Simulation summary

crystal, space group, system, theory, remark, theoretical band gap [eV], lab value
antimony telluride, "C2/m, monoclinic", -, HSE, -, 0.38, Sb2Te3 (R-3m): band gap = 0.28 eV
WPb3O6, "R3, rhombohedral", -, HSE, -, 3.15, -
Ca2PbMoO6, R3, -, HSE, -, 3.22, -
Ge2Te3I4, "C2/m, monoclinic", -, HSE, -, 1.35, -
Pd2RhTh, "P4/mmm, tetragonal", -, r²SCAN, -, 0.00, -
tellurium tetrachloride, "I41/amd, tetragonal", -, r2SCAN+rVV10, -, 1.00, -
Ta2Hg3O2F8, "P-1, triclinic", -, HSE, -, 2.21, -
Bi2GeSe4, "R3m, rhombohedral", -, HSE, -, 0.46, -
elpasolite (dipotassium sodium hexafluoroaluminate), -, -, HSE, -, 9.65, -
MgCdSi2As4, I-4, -, HSE06 with spin-orbit coupling, -, 1.82, -
Sr8H8I5Br3, P4mm, -, HSE, -, 4.33, -
ScY2B2N3, "Cmmm, orthorhombic", -, r²SCAN, -, 0.00, -
tungsten oxytribromide, "P42/mnm, tetragonal", -, HSE, -, 1.15, -
ThPS, "Imma, orthorhombic", -, r²SCAN, -, 0.00, "ThPS (P4/nmm): band gap = 0 eV (metallic, no gap)"
CdBaAsH, "P3m1, trigonal", -, r²SCAN, -, 1.37, -
HgBaS2, "Pmc21, orthorhombic", -, r2SCAN+rVV10, -, 1.45, -
NiRb2Cl6, "Fm-3m, cubic", start: r²SCAN, GW (G0W0 from r2SCAN), -, 2.56, -
ZrGeO4, I41/amd, -, GGA-PBEsol, -, 4.27, -
MgBaHF3, "Cmc21, orthorhombic", -, r2SCAN+rVV10, -, 5.76, -
BiMg2O6P, "Pnma, orthorhombic", -, r²SCAN, -, 4.32, -
BiBaNa, "P-62m, hexagonal", -, HSE, -, 0.90, -
Er4Pb4CaS11, "C2/m, monoclinic", -, GGA-PBEsol, 4f levels left out, 1.43, -
Sm2SbN, "P4/nmm, tetragonal", -, r²SCAN, 4f levels left out, 0.00, -
SnCd2K2P, "Pmma, orthorhombic", -, r²SCAN, -, 0.00, -